Q: What does r2SCAN give for intermetallic Fe2NiAu in P4/mmm?
A: The average Bader charge of Fe is 0.50 e, the average Bader charge of Ni is -0.03 e and the average Bader charge of Au is -0.97 e.

Task: estimate the r2SCAN result for Zr2CSe in R3m.
Answer: computed VBM–CBM gap 0.00 eV
In experiments on Zr2CSe (211 MAX phase, hexagonal, P63/mmc), the band gap is 0 eV (metallic, no gap).

Task: estimate the r2SCAN result for intermetallic Ti2PdPtZn4 in P-4m2.
Answer: enthalpy of formation -0.51 eV per atom

Task: estimate the r2SCAN+rVV10 result for CsMgAsCl6 in P312.
Answer: average Bader charge of Cs 0.90 e, average Bader charge of Mg 1.74 e, average Bader charge of As 1.38 e and average Bader charge of Cl -0.67 e

Task: estimate the r2SCAN+rVV10 result for potassium indium protactinium telluride (K3InPa2Te6) in C2/m.
Answer: unsigned on-site spin magnetic moment (Pa, w/ SOC) 0.95 Bohr magnetons

Q: What does r2SCAN+U give for V2P3O10 in P2_1/m?
A: The average Bader charge of V is 1.85 e, the average Bader charge of P is 3.90 e and the average Bader charge of O is -1.54 e.

Task: estimate the r2SCAN result for YSc2ZrS4 in P2/m.
Answer: Fermi-level DOS projected onto Y 4d orbitals (per eV per Y atom) 0.56, Fermi-level DOS projected onto Sc 3d orbitals (per eV per Sc atom) 0.82, Fermi-level DOS projected onto Zr 4d orbitals (per eV per Zr atom) 1.36 and Fermi-level DOS projected onto S 3p orbitals (per eV per S atom) 0.081

Task: estimate the r2SCAN+rVV10 result for sodium cerium neptunium telluride (Na4CeNp3Te8) in R-3m.
Answer: mean Bader atomic volume of sodium 10.2 Å3, mean Bader atomic volume of cerium 22.5 Å3, mean Bader atomic volume of neptunium 23.9 Å3 and mean Bader atomic volume of tellurium 48.9 Å3

Task: estimate the r2SCAN result for magnesium nickel rhodium phosphide (MgNi3Rh3P4) in P-6m2.
Answer: cell volume per atom 12.8 Å³/atom

Task: estimate the r2SCAN+U result for RaCoOsO6 in P312.
Answer: ab-plane effective electron mass 4.5 m_e and electron mass parallel to the c-axis 6.9 m_e

Task: estimate the r2SCAN result for Ag3PoF7 in Cm.
Answer: energy separation between the two highest valence bands 0.00 eV

Task: estimate the r2SCAN result for W2Co3Si Laves phase.
Answer: modulus of rigidity (G) 174 GPa, tensile modulus 441 GPa, Poisson ratio 0.27, crystal density 13.4 g/cm3, K 315 GPa and universal anisotropy index (5G_V/GR + KV/KR − 6) 0.06